Computed values

* MgB₂C₂ (Pnnm, orthorhombic), pressure: 15 GPa: PET-MAD-S 1.6 (machine-learned potential) average κ_L at 300 K 64.30 W/(m K), mean κ_lat of the monoisotopic crystal at T = 300 K 73.47 W/(m K)
* W₂ZnMo₃V₆ (Immm, orthorhombic): GGA-PBEsol (remark: without LO-TO splitting) highest-frequency Γ mode without LO–TO splitting 310 cm⁻¹
* CdI2-type VI2 (P-3m1), -1.5% uniaxial strain along [1-100]: r²SCAN+D3(BJ) (remark: without LO-TO splitting) highest-frequency Γ mode without LO–TO splitting 210 cm⁻¹
* Ti3In5 (Pmmm): MACE-MPA-0 (machine-learned potential) atomic volume 20.1 Å3/atom
* Cd4Bi2O (I4/mmm): MACE-MPA-0 (machine-learned potential) (remark: without LO-TO splitting) highest-frequency Γ mode without LO–TO splitting 315 cm⁻¹
* Mo₆Ta (R3̄m, rhombohedral), (0001) in-plane biaxial strain of -2%: EAM (force field) atomic volume 15.6 Å3/atom
* NiCs₂F₅ (P4/mmm, tetragonal): AM05+U largest local spin magnetic moment μ_spin 2.295 Bohr magnetons
* Cs₂TeO₃ (caesium tellurite) (P321, trigonal): GGA-PBEsol minimum optical phonon frequency ω_min at the Γ point (imaginary modes negative) 45.11 cm⁻¹, mean clamped-ion dielectric constant 3.035, isotropically averaged refractive index n(λ → ∞) 1.742, double refraction (n_e − n_o) -0.041
* Al5PAs3Sb (Imm2): PET-OMAD-S (machine-learned potential) (remark: without LO-TO splitting) highest-frequency Γ mode without LO–TO splitting 407 cm⁻¹
* CaNb2Pt2 (I4/mmm): HSEsol minimum optical phonon frequency ω_min at the Γ point (imaginary modes negative) 75.32 cm⁻¹
* Al₂Mg₂Te₄Se (P3̄m1, trigonal), +1% uniaxial strain parallel to [11̄00]: HSE06+D3 (remark: doubtful: the cell may not be fully relaxed) a-axis lattice constant 4.156 Å, lattice constant c 17.19 Å, ρ 4.502 g/cm^3, ⟨d_NN⟩ 2.648 Å, ⟨ε_⊥⟩ -0.504 %
* AlGaN₂ (P4/mmm, tetragonal), pressure: 6 GPa: HSE calculated electronic band gap 2.75 eV
* MAX-phase InZr₂N, (0001) in-plane biaxial strain of -1.5%: r²SCAN minimum optical phonon frequency ω_min at the Γ point (imaginary modes negative) 65.67 cm⁻¹
* AlInS₂ (C2/c, monoclinic): r²SCAN electron effective mass 0.21 m₀
* anatase-type ZrO2 (I41/amd), at 4 GPa: r²SCAN calculated minimum vertical band gap 4.736 eV [measured: ZrO2 (monoclinic, P21/c) at ambient pressure: smallest direct gap 5.3 eV (electron energy loss spectroscopy)]
* pyrochlore lutetium hafnate: GGA-PBEsol heat of formation -3.51 eV per atom